First-principles data

Task: estimate the PBE result for fluorite-type cobalt disilicide.
Answer: volume 13 Å³/atom
Experimentally, it has a volume of 12.87 Å³/atom (diffraction).

Task: estimate the r2SCAN result for tetragonal BiLiGe2O6 in P4/mmm, no. 123 (remark: doubtful).
Answer: hole mass (harmonic mean over directions) 1.347 m_e

Task: estimate the LDA result for ReAsF in P-6m2.
Answer: density of states within about 0.2 eV of the Fermi level 0.700 states/eV per atom

Task: estimate the PBEsol result for In3Na5O4 in C2/m.
Answer: volume 17 Å³/atom

Q: What does PBEsol give for monoclinic LaYSi2O7 in C2, no. 5 (remark: doubtful)?
A: The hole mass (harmonic mean over directions) is 2.426 m_e.

Q: What does PBEsol give for orthorhombic InAuSr4N2 in Amm2, no. 38?
A: The volume is 24 Å³/atom.

Task: estimate the mBJ result for monoclinic InSc4N5 in C2/m, no. 12.
Answer: mean electron effective mass 0.49 m_e

Task: estimate the MACE-MPA-0 (machine-learned potential) result for W2MoSi6 in C222 (at 16 GPa).
Answer: volume 13 Å³/atom

Task: estimate the PBE result for CuAu-ordered Ga2AsSb in P-4m2, no. 115 (-0.5% axial strain in the [001] direction).
Answer: energy relative to the unstrained cell 0.136 meV/atom and uniaxial stress, positive in tension -0.310 GPa

Q: What does r2SCAN give for orthorhombic MoW2 in Fmmm, no. 69 (+1.5% axial strain in the [010] direction) (remark: doubtful)?
A: The energy relative to the unstrained cell is 4.567 meV/atom.

Task: estimate the PBEsol result for monoclinic ZnCd2MgTe4 in Pm, no. 6 (at 3 GPa).
Answer: lattice constant a 7.629 Å, lattice constant b 4.410 Å, lattice constant c 7.678 Å, density 5.629 g/cm³ and mean distance to the nearest neighbour 2.662 Å

Task: estimate the vdW-DF result for orthorhombic AlInO3 in Imma, no. 74.
Answer: bulk modulus 167 GPa

Task: estimate the PBEsol result for Ba2OCl2 in Cmmm.
Answer: volume 27 Å³/atom

Task: estimate the r2SCAN result for RbKNb2O6 in P4/mmm (+0.8% uniaxial strain along [001]) (remark: doubtful).
Answer: hole mass (harmonic mean over directions) 1.470 m_e

Task: estimate the SevenNet-0 (machine-learned potential) result for BC2N in P2221.
Answer: formation energy -0.2 eV/atom

Task: estimate the r2SCAN+rVV10 result for hexagonal NbMoN2 in P-6m2, no. 187.
Answer: density of states within about 0.2 eV of the Fermi level 0.477 states/eV per atom and mean Fermi velocity 3.777 10⁵ m/s

Task: estimate the PBEsol result for monoclinic Mg2GeSiN4 in Pc, no. 7.
Answer: shortest distance from Mg to its first shell of neighbours 2.060 Å and longest distance from Mg to its first shell of neighbours 2.114 Å

Q: What does r2SCAN give for tetragonal PbCsClBr2 in P4/mmm, no. 123 (ε = -4.5% along [100], all other strain components zero)?
A: The theoretical band gap is 1.7 eV.
In experiments on unstrained PbCsClBr2 (alloy, Pnma), the band gap is 2.59 eV.

Q: What does LDA give for orthorhombic TaGaCd2P4 in Pmm2, no. 25?
A: The formation energy is -0.1 eV/atom.

Task: estimate the r2SCAN result for a sheet of InSe (indium(II) selenide).
Answer: theoretical band gap 2.1 eV

Task: estimate the MACE-MPA-0 (machine-learned potential) result for monoclinic RuSnBa2O6 in C2/m, no. 12 (remark: without LO-TO splitting).
Answer: highest zone-center phonon frequency 565 cm-1

Task: estimate the PBEsol result for B2 MoW.
Answer: volume 15 Å³/atom

Q: What does optB88-vdW give for Hf2NbN3 in P-3m1?
A: The density of states within about 0.2 eV of the Fermi level is 0.338 states/eV per atom.

Task: estimate the vdW-DF-C09 result for rhombohedral CdPbSSe in R3m, no. 160 (+1.5% equibiaxial strain in (0001)).
Answer: theoretical smallest direct gap 1.151 eV

Q: What does r2SCAN give for triclinic CuAl in P-1, no. 2?
A: The volume is 14 Å³/atom.
Measurements on CuAl (C2/m) find a volume of 14.03 Å³/atom (diffraction).

Task: estimate the PBE result for rock-salt HfN in Fm-3m.
Answer: volume 12 Å³/atom
In experiments on HfN (Fm-3m), the volume is 11.53 Å³/atom (diffraction).

Task: estimate the PBEsol result for orthorhombic GeSi2C2Sn in Imm2, no. 44 (at 3 GPa).
Answer: volume 15 Å³/atom

Task: estimate the LDA result for tetragonal MgTi in P4/mmm, no. 123.
Answer: net magnetic moment 0.0 μB/atom

Task: estimate the HSE06@PBE result for hexagonal MoWS2Se2 in P-6m2, no. 187 (-1.5% equibiaxial strain in (0001)).
Answer: theoretical band gap 1.3 eV
Measurements on MoWS2Se2 (alloy, P63/mmc) find an optical gap of 1.74 eV (nanostructure, UV-Vis absorbance).

Q: What does PBEsol give for tetragonal Sn4CdS5 in I4/mmm, no. 139 (+0.75% equibiaxial strain in (001))?
A: The lattice constant a is 4.066 Å, the lattice constant c is 28.28 Å, the density is 5.309 g/cm³, the mean distance to the nearest neighbour is 2.687 Å, the shortest distance from Cd to its first shell of neighbours is 2.613 Å and the longest distance from Cd to its first shell of neighbours is 2.875 Å.

Q: What does PBEsol give for tetragonal Al2Ga in I4/mmm, no. 139 (at 5 GPa)?
A: The lowest optical phonon at the zone centre (negative if imaginary) is 106.3 cm⁻¹.

Task: estimate the PET-OMat-S (machine-learned potential) result for cubic MgCe in Pm-3m, no. 221 (+2.4% axial strain in the [001] direction).
Answer: energy relative to the unstrained cell 0.625 meV/atom and uniaxial stress, positive in tension 0.306 GPa